First-principles data

[hybrid DFT (HSE06)] Sr2Mg2BiSb (space group I4mm, No. 107), 1 + 1 superlattice (remark: doubtful: it includes the strain energy of another functional's geometry): formation enthalpy = -0.77 eV/atom
[r²SCAN+rVV10] ZrSnPt2S2Se6 (space group Pm), 1 + 1 superlattice: directional harmonic mean hole mass ⟨1/mh*⟩⁻¹ = 0.583 m_e
[DFT (r2SCAN)] Rb4CuAgP2 (space group C2/m, No. 12), 1 + 1 superlattice: formation enthalpy = -0.40 eV/atom
[LAK] CeZrS4 (space group P4/mmm), 1 + 1 superlattice: median of the energy distribution of optical transitions = 3.034 eV
[DFT (PBEsol)] LaTaFeSn2 (space group Cmme), 1 + 1 superlattice: formation enthalpy = -0.16 eV/atom
[DFT (r2SCAN)] perovskite BaSnO3: average volume per atom = 14.1 Å3/atom [experiment: volume 13.87 Å³/atom (diffraction)]
[DFT (LDA)] Ru2SiGe (space group Fm-3m, No. 225), 1 + 1 superlattice: near-Fermi-level density of states (DOS, window half-width ≈ 0.4 eV) = 0.189 states/eV per atom, Voigt–Reuss–Hill shear modulus = 102.4 GPa, modulus of elasticity (Hill average) = 272.9 GPa, νH = 0.333, aggregate compressional wave velocity VP = 6.417 km s⁻¹, isotropic aggregate VS = 3.213 km s⁻¹
[DFT (PBEsol)] MoWCr10 (space group Pmmm, No. 47), 1 + 1 superlattice: formation enthalpy = 0.06 eV/atom
[DFT (LDA)] Co4Mn2GaSi (space group P4/mmm, No. 123), 1 + 1 superlattice: average volume per atom = 10.7 Å3/atom
[MGGAC] rocksalt HgTe (space group Fm-3m, No. 225): near-Fermi-level density of states (DOS, window half-width ≈ 0.4 eV) = 0.476 states/eV per atom
[PET-OMat-S (machine-learned potential)] Ba4Pt2AuZn (space group P-6m2): average volume per atom = 40.3 Å3/atom
[PBEsol+D3] Au2Zn3Cu3 (space group Pmmm, No. 47), 1 + 1 superlattice: near-Fermi-level density of states (DOS, window half-width ≈ 0.4 eV) = 0.284 states/eV per atom
[DFT (r2SCAN)] Zr2Mn2Co2SnPb (space group Pmn2_1, No. 31), 2 + 2 superlattice (remark: doubtful: the cells may be in different spin or electronic states, so their differences needn't come from the stated change): average volume per atom = 16.9 Å3/atom
[DFT (PBEsol)] Co6AlGa (space group P4/nmm, No. 129), 2 + 2 superlattice (remark: doubtful): c = 13.50 Å
[PET-OMat-S (machine-learned potential)] Sc3InSe3S3 (space group R3, No. 146), 1 + 1 superlattice: bulk modulus = 69 GPa
[DFT (PBEsol)] FeMoCoPt (space group P4/mmm, No. 123), 2 + 2 superlattice: net magnetization = 0.86 Bohr magnetons per atom